Calculated properties

Task: estimate the r²SCAN result for the (100) surface plane of HfTiMo2Si4 (C2/m) (12.5 Å thick).
Answer: theoretical bandgap energy 0.00 eV

Q: What does GGA-PBEsol give for TiMoN2 (P6_3/mmc)?
A: The density of states within about 0.4 eV of the Fermi energy is 0.520 states/eV per atom.

Task: estimate the r2SCAN+D3(BJ) result for a P dopant on a Se site in BiSb3SeTe5 (R3m) (1 out of 4).
Answer: unit cell dimension a 4.238 Å, c lattice constant 61.08 Å, mean dopant–neighbour distance over the 3 closest atoms 2.675 Å and volume change per atom -1.640 %

Q: What does LDA give for the (101) surface plane of MoN (molybdenum mononitride) (I4/mmm) (8.3 Å thick)?
A: The theoretical bandgap energy is 0.00 eV.
Measurements on bulk MoN (P63mc) find a band gap of 0 eV (a metal, no gap).